Simulation summary

Ti3MoN2 (C2/m) by HSEsol → electronic DOS in a window of about ±0.4 eV centered on the Fermi energy 0.377 states/eV per atom
LiPdH (P4/mmm) by r²SCAN-L → electronic DOS in a window of about ±0.2 eV centered on the Fermi energy 0.144 states/eV per atom
In3GaAl4Sb8 (Pm) by HSE → calculated electronic band gap 0.94 eV
In4SbSe3 (I4/mmm), (100) surface, t_film = 8.8 Å by LDA (remark: doubtful: it includes the strain energy of another functional's geometry) → surface formation energy 0.47 J/m2
Ag6SbAsO8 (P23) by r²SCAN → density 6.731 g/cc, nearest-neighbor distance averaged over all atoms 2.009 angstrom, a-axis lattice constant 6.213 angstrom, average distance between As and its 4 nearest neighbours 1.715 angstrom
Ta4MoSSe9 (Cm), As at the Se position (AsSe) (site 9 of 9), 1/27 substitution by optB88-vdW → electronic DOS in a window of about ±0.4 eV centered on the Fermi energy 0.627 states/eV per atom
KAuCdS2 (P2/c) by GGA-PBEsol → calculated direct gap E_g,dir 2.380 eV
Si11C3 (Cm), neutral H interstitial, 42-atom cell by v2-sregTM → electronic DOS in a window of about ±0.4 eV centered on the Fermi energy 0.139 states/eV per atom
Fr2AlSb2 (C2/c) by r²SCAN → a-axis lattice constant 10.87 angstrom, lattice parameter b 15.86 angstrom, cell parameter along the c axis 7.140 angstrom
tetragonal diplatinum silicide by GGA-PBEsol → a-axis lattice constant 3.930 angstrom, cell parameter along the c axis 5.940 angstrom; vs experiment: a = 3.948, c = 5.963 Å (diffraction)
SrRuFeO6 (P312), (11-20) surface, t_film = 5.0 Å by GGA-PBEsol → maximum site-projected spin moment 2.612 μ_B
Cd2ZnS3 (Cm) by GGA-PBEsol → median energy of optical transitions 5.680 eV
La4N2SSe2 (C2/m), (010) surface, t_film = 4.0 Å by PET-OMat-S (machine-learned potential) → surface formation energy 0.56 J/m2
CdSn5O6 (Pm), 2D sheet, 2-layer stack by rev-vdW-DF2 → calculated electronic band gap 0.62 eV
Pt5PdSe12 (C2/m), neutral Pt interstitial (Pt_i), simulation box of 36 atoms by rMGGAC → electronic DOS in a window of about ±0.4 eV centered on the Fermi energy 0.290 states/eV per atom
ZnAl4As4Se (R3m), (11-20) surface, t_film = 8.0 Å by sX-LDA (remark: doubtful: it includes the strain energy of another functional's geometry) → surface formation energy 0.86 J/m2